Crystal, Symmetry, Case, Method, Remark, Result, expt.
rhodium(110) surface, "Fm-3m, #225", "16.1 Å slab, relaxed in the 1×1 cell, cut between atomic planes 1.34 Å apart", r²SCAN, r2SCAN probably overstates the clean faces' magnetism, work function 4.50 eV, work function 4.8 eV ((110) face)
Mo(110) under 3% of biaxial compression, -, -, PBEsol, -, work function 4.84 eV, -
silver(111), -, -, PBEsol, -, work function 4.61 eV, -
niobium disilicide(10-12) surface, "P6_422, #181", outer planes as cut: Si2/Si/NbSi/Nb at depths of 0.0/0.5/0.9/1.3 Å, r2SCAN+rVV10//rev-vdW-DF2, not checked against measurements, work function 4.93 eV, NbSi2 (P6222): work function 4.19 eV (298 K)
iridium monosilicide(100) surface, "Pnma, #62", "outer planes as cut: Si/Si/Ir2/Si at depths of 0.0/0.7/1.8/2.8 Å, axes: 5.6 × 3.3 × 6.3 Å", RPBE//rev-vdW-DF2, not checked against measurements, work function 4.75 eV, IrSi (Pnma): work function 5.08 eV (photoemission in UHV)
copper, "Fm-3m, #225", "(111) cleavage through a layer of substitutional Sn on Cu sites, 4.52 Sn per nm² or 1 per 4 primitive cells of the plane, neutral cell, cut between atomic planes 2.06 Å apart, with Sn on the relaxed surface after cleaving", r²SCAN, -, work function (of the face with Sn) 4.49 eV, -
nickel disilicide(221) surface, -, "fluorite structure, unreconstructed, terrace ending in a whole Si-Ni-Si layer, vicinal to (111), lowest-energy edge termination in PBEsol at midway chemical potentials, whose least coordinated atom is Ni with 6 neighbours, stoichiometric", r2SCAN+rVV10 on rescaled PBEsol geometries, not checked against measurements, work function 4.80 eV, -
Al3Sc, -, "(132) surface, L12 structure, unreconstructed, vicinal to (111), lowest-energy edge termination in PBEsol at midway chemical potentials, whose least coordinated atom is Sc with 6 neighbours, with 0.33 more Sc atoms per period than the crystal and its terraces would have", r2SCAN+rVV10 on rescaled PBEsol geometries, not checked against measurements, work function 3.59 eV, -